Calculated properties

Formula; Space group; System; Theory; Remark; Result; experimental value
NbCu; Cmcm; -; phonons alone in r2SCAN, at 300 K; -; "mean free path of electrons at 300 K in r2SCAN, with any correction for spin-orbit coupling 3.6 nm; phonon-limited resistivity at 300 K in r2SCAN, with any correction for spin-orbit coupling 27.83 μΩ cm"; -
rhombohedral BaCoF6; R-3m, no. 166; -; r2SCAN+U; -; volume 13.6 Å³ per atom; -
tetragonal Na8BeAl4Si7O24Cl2; P-4, no. 81; (110) slab; DFT-r2SCAN; -; surface energy 0.89 J/m²; -
orthorhombic CaMg14FeO16; Pmmm, no. 47; -; Boltzmann equation in r2SCAN+U; without scattering by spins; "ratio of the best direction's lattice thermal conductivity to the worst's at 300 K by the Boltzmann equation in r2SCAN+U 1.08; lattice thermal conductivity in its worst direction at 300 K by the Boltzmann equation in r2SCAN+U 20.20 W/(m K); mean lattice thermal conductivity in r2SCAN+U at 300 K 21.16 W/(m K)"; -
Ga2Al4O9; P-3c1; -; DFT-r2SCAN; -; lattice thermal conductivity in its best direction at 300 K by the Boltzmann equation in r2SCAN 17.66 W/(m K); -
Y3AsSe2; Immm; -; DFT-r2SCAN; -; volume 24.2 Å³ per atom; -
hexagonal Mn3Ir; P6_3/mmc, no. 194; -; DFT-r2SCAN; -; bulk modulus 136 GPa; -
tetragonal Ag2CuAsTe4; I-42m, no. 121; -; Ziman's formula (on r2SCAN's electron-phonon coupling, with PBEsol's spin-orbit correction); -; rise of the phonon-limited resistivity with temperature at 300 K in r2SCAN, with any correction for spin-orbit coupling 0.341 % per K; -
BiSc3Te2; R-3m; -; r2SCAN, quasi-harmonic to first order; -; "mean linear thermal expansion at 300 K by r2SCAN 12.5 10⁻⁶/K; mean linear thermal expansion from 300 to 1000 K by r2SCAN 13.1 10⁻⁶/K; mean Grüneisen parameter at 300 K by r2SCAN 1.571; thermal pressure coefficient at 300 K by r2SCAN 2.41 MPa/K"; -
orthorhombic NbVO5; Pnma, no. 62; (100) slab; r2SCAN+rVV10; -; surface energy 0.55 J/m²; -
spinel ZnSc2Se4; -; (100) slab; DFT-r2SCAN; -; surface energy 0.57 J/m²; -
orthorhombic SrAu2GeS4; I222, no. 23; -; AMSET (on HSE06's bands); -; "mobility of electrons in the photodiode 35.1 cm²/(V s); mobility of holes in the photodiode 15.3 cm²/(V s)"; -
Ga2UO6; P-31m; -; r2SCAN+U; -; formation energy -2.66 eV per atom; -
La2NiO4; P42/ncm; -; r2SCAN+U; -; magnetic moment 0.00 μB per atom; -
LiSrCu; Pnma; -; r2SCAN, from the Fermi surface; -; mean plasma frequency 3.63 eV; -
tetragonal Zr3GeO8; I-42m, no. 121; -; DFT-HSE06; -; calculated least direct gap 5.93 eV; -
InZr2Te4; P2/m; -; DFT-r2SCAN; -; bulk modulus 26 GPa; -
normal spinel MgAl2O4; -; -; Meep, on r2SCAN with the gap of HSE06; -; efficiency of a flat lens's zone at 532 nm 12.1 %; -
tetragonal ordered Mg0.8Zn0.2O; I4/m, no. 87; -; BSE on r2SCAN; -; "linear dichroism of the O K edge 0.69 Mb; depth of the O K edge's first peak under the conduction band by the Bethe-Salpeter equation -0.4 eV"; -
vysotskite (PdS); P4_2/m, no. 84; -; DFT-r2SCAN; -; volume 17.4 Å³ per atom; volume 17.07 Å³/atom (diffraction)
triclinic Rb2AgPS4; P-1, no. 2; -; HSE06+D3; -; magnetic moment 0.00 μB per atom; -
hexagonal Ge2Sb2Te5; -; -; rev-vdW-DF2; -; "density 6.23 g/cm³; energy above competing phases 23 meV/atom; states at Fermi level 0.08 per eV per atom"; density 6.441 g/cm³ (trigonal, X-ray density)
orthorhombic Sc5Sb4Te; Immm, no. 71; -; DFT-r2SCAN; -; "density 5.48 g/cm³; energy above competing phases 6 meV/atom; cohesive energy 4.44 eV/atom; states at Fermi level 0.26 per eV per atom"; -
MnPt7; Fm-3m; (211) surface; DFT-r2SCAN; -; surface energy 1.99 J/m²; -
melilite-type Ba2MgSi2O7; -; -; DFT-r2SCAN; -; formation energy -3.22 eV per atom; -
Sr2SCl2; P-3m1; -; HSE06+D3; -; magnetic moment 0.00 μB per atom; -
tetragonal AgZn2InS4; I-42m, no. 121; (001) slab; r2SCAN+rVV10; -; surface energy 0.77 J/m²; -
orthorhombic Cu2MnTe3; Imm2, no. 44; -; r2SCAN, with independent particles; -; "film's extinction coefficient k at 248 nm 1.74; film's refractive index n at 248 nm 2.71"; -
orthorhombic Cd3BeS4; Pmn2_1, no. 31; -; DFT-HSE06; -; calculated band gap 2.75 eV; -
Y3SbSe2; P-3m1; spin-orbit: if heavy; Eliashberg theory (on r2SCAN's linear response, with PBEsol's spin-orbit correction); -; "superconducting temperature by isotropic Eliashberg theory 1.2 K; superconducting temperature by anisotropic Eliashberg theory in r2SCAN, with any correction for spin-orbit coupling 1.5 K; electron-phonon coupling λ 0.53; logarithmic mean energy of the phonons that couple in r2SCAN, with any correction for spin-orbit coupling 12.3 meV; Sommerfeld coefficient γ in r2SCAN, with any correction for spin-orbit coupling 9.40 mJ/(mol K²); London penetration depth without defects in r2SCAN, with any correction for spin-orbit coupling 58 nm"; -
Ca2LaAgF8; I4/mmm; -; DFT-r2SCAN; -; electronic permittivity 2.43; -
Cu2GaAlS4; I-4; -; r2SCAN+rVV10; -; volume 18.3 Å³ per atom; -